DFT results

Formula & Space group & System & Theory & Remark & Result & experimental value \\
\hline
In$_2$CoSn & P6$_3$/mmc & - & MACE-MPA-0 (machine-learned potential) & - & volume 20.6 Å³/atom & - \\
LaAlSeS & Pm & -1.6% biaxial strain in the (001) plane & DFT (LDA) & doubtful: the gap is so narrow that the bands may be crossed or inverted & calculated band gap 0.12 eV & - \\
ScInS$_2$ & R$\bar{3}$m & - & DFT (r2SCAN) & - & lattice parameter along the a axis 3.753 Å; lattice parameter c 22.29 Å; density 4.101 g/cc; mean distance to the closest neighbouring atom 2.735 Å & - \\
MgGa2HfO6 & R3 & -1.2% uniaxial strain along [11-20] & HSE06+BSE & - & n at 589 nm including e–h interaction 2.064 & - \\
BaSr$_2$MgO & P4/mmm & - & DFT (r2SCAN) & - & density 3.711 g/cc; mean distance to the closest neighbouring atom 2.878 Å; lattice parameter along the a axis 5.195 Å; lattice parameter c 5.851 Å; Ba–neighbour distance averaged over the 2 closest atoms 2.925 Å; Sr–neighbour distance averaged over the 2 closest atoms 2.597 Å & - \\
Ba$_2$AlNbO$_6$ & Fm$\bar{3}$m & - & MACE-MPA-0+D3(BJ) (machine-learned potential) & without LO-TO splitting & highest-frequency Γ mode without LO–TO splitting 751 cm^-1 & - \\
AuB & I4/mmm & - & BEEF-vdW & - & ρ$_{0λ}$ within the basal plane 8.055 10⁻¹⁶ Ω m²; (ρλ)_c 22.36 10⁻¹⁶ Ω m² & - \\
Co$_2$Zn$_2$Ge & P$\bar{3}$m1 & - & DFT (LDA) & - & volume 12.8 Å³/atom & - \\
CsISO2 & Cm & - & DFT (r2SCAN) & - & static dielectric constant ε$_0$ 5.8 & - \\
Sc$_3$Hf$_2$AlRh$_6$ & Immm & (010) biaxial strain, ε = -1.2% & MACE-MPA-0 (machine-learned potential) & without LO-TO splitting & highest-frequency Γ mode without LO–TO splitting 271 cm^-1 & - \\
Sr3AlO & Pm-3m & - & TM & - & DOS within ~0.2 eV of E$_F$ 0.973 states/eV per atom & - \\
CdI2-type HfSe$_2$ & - & under uniaxial strain of +0.8% in the [1$\bar{1}$00] direction & vdW-DF3-opt1 & - & calculated E$_g$ (direct) 1.361 eV & unstrained HfSe2 (1T, P-3m1): smallest direct gap = 2.02 eV (reflectivity) \\